Calculated properties

ordered In0.5Ga0.5S0.25Se0.75 [P3m1, no. 156], Br_{S}, sublattice concentration 1/4; PBE+D3(BJ); cell length a 3.899 Å; lattice parameter c 16.11 Å; ⟨d_NN⟩ (dopant site, 3-fold coordination) 2.757 Å; atomic volume change ΔΩ/Ω_0 2.060 %
ordered Ga0.5Al0.5Ni [Fm-3m, no. 225], neutral Al_{Ni}, 32 atoms per supercell; PBE; average displacement of first-nearest-neighbor atoms away from the defect site 0.105 Å; displacement d_max of the most displaced host atom 0.115 Å
hexagonal La2O2S [P-3m1]; PBE+D3(BJ) (remark: doubtful: it includes the strain energy of another functional's geometry); heat of formation -3.29 eV per atom; vs experiment: formation enthalpy -1724 kJ/mol (powder, average of compiled experimental values)
willemite-II Si3N4 [I-43d], neutral Si vacancy, 28-atom cell; PBEsol; total magnetic moment per cell 4 Bohr magnetons; largest on-site spin moment 0.435 Bohr magnetons
211 MAX phase Nb2AlC, neutral C_{i}, 32-atom host supercell, chemical potentials taken from the elemental phases; SevenNet-l3i5 (machine-learned potential); E_f 1.10 eV
Y2Mn2O7 [Fd-3m, no. 227]; PBEsol0; computed width of the largest electronic gap close to E_F 3.489 eV; computed energy separation between the highest filled and lowest empty states 3.489 eV; largest on-site spin moment 2.677 Bohr magnetons
ScTaGe4(110) slab [F222, no. 22], slab thickness = 6.6 Å; PBEsol; ⟨d_NN⟩ 2.556 Å; film thickness (nucleus to nucleus) 6.172 Å; shortest interatomic distance d_min 2.502 Å
ordered LiTa0.5Nb0.5O3 [R3, no. 146]; PBEsol; heat of formation -2.73 eV per atom
Ga3PAs2 [P3m1, no. 156], neutral P_{As} (site 1 of 2), -0.75% biaxial strain in the (0001) plane (cubic {111}), 24-atom supercell, referenced to the pure elements; PBEsol (remark: doubtful: it includes the strain energy of another functional's geometry); E_f -0.10 eV
ordered MoS1.5Te0.5 [Cm, no. 8], ultrathin sheet, 2 layers thick; r²SCAN+D3(BJ); conduction-band effective mass 0.53 m_e
ordered CdS0.5Se0.5(110) slab [P4/mmm, no. 123], slab thickness = 11.1 Å; LDA (remark: doubtful); density of states N(E) averaged over approximately E_F ± 0.2 eV 0.142 states/eV per atom
ordered Cu3Sn0.5Ge0.5 [Pmm2, no. 25], neutral V_{Sn}, 32-atom host supercell, chemical potentials taken from the elemental phases; PBEsol; E_f 1.68 eV